DFT results

Formula, Symmetry, System, Method, Volume [Å³ per atom], experiment
monoclinic Cu4GaIn3O8, P2/m, under an applied pressure of 3 GPa, MACE-MPA-0 (machine-learned potential), 13.3, -
YGa3Te4, I422, -, SevenNet-0 (machine-learned potential), 28.1, -
monoclinic Ge5Sb8Si, Pm, -, SCAN, 30.6, -
Heusler MnNi2Sb, -, -, rSCAN, 13.6, volume = 13.50 Å³/atom (diffraction)
orthorhombic Al3AsPSb, Imm2, -, WC, 24.3, -
hexagonal-diamond Ge, P63/mmc, -, DFT-PBE, 23.9, "Ge (Fd-3m): volume = 22.64 Å³/atom (298 K, diffraction)"
tetragonal zirconium(IV) silicate, I4_1/amd, -, PET-OMat-S (machine-learned potential), 11.2, volume = 10.88 Å³/atom (diffraction)
rhombohedral As5Ga2In3, R3m, biaxially strained by +0.8% in the (11-20) plane, PET-OMat-S (machine-learned potential), 27.7, -
trigonal Sb4SeTe, P-3m1, +0.75% [0001] uniaxial strain, PET-OMat-S (machine-learned potential), 30.8, -
orthorhombic copper(II) metasilicate, Pmn2_1, under an applied pressure of 0.5 GPa, r2SCAN+D4, 11.7, CuSiO3 (R-3) at ambient pressure: volume = 15.50 Å³/atom (diffraction)
rhombohedral GaIn3O6, R3, biaxially strained by +0.75% in the (0001) plane, DFT-PBEsol, 11.9, -
orthorhombic PdPtSi2, Pmn2_1, biaxially strained by -3% in the (001) plane, DFT-PBE, 14.8, -
rhombohedral Cd2Pb2SnTe5, R3m, -, DFT-PBEsol, 30.2, -
tetragonal IrMoO6, P4/mmm, -, DFT-PBE, 13.7, -
cubic AgIO6Sr2, Fm-3m, -, DFT-PBE, 15.0, -
BaLa3P3S, P-6m2, -, DFT-PBE, 33.6, -
ZrNb2, I4/mmm, -, DFT-PBEsol, 18.9, -
trigonal S2SeZn3, P3m1, -, PET-MAD-S 1.6 (machine-learned potential), 20.6, -
Na2PrTe2F, Cmmm, -, DFT-PBE, 31.8, -
YSc5GaN7, Cm, -, PET-OMAD-S+D3(BJ) (machine-learned potential), 11.1, -
SnGe, P-6m2, -, PET-OMat-S (machine-learned potential), 30.0, -
CdI2-type hafnium(IV) selenide, -, -, r2SCAN+rVV10, 25.2, -
orthorhombic AlBrCuN, I2_12_12_1, -, DFT-PBEsol, 16.2, -
monoclinic NBT, C2/m, -, DFT-PBE, 15.8, -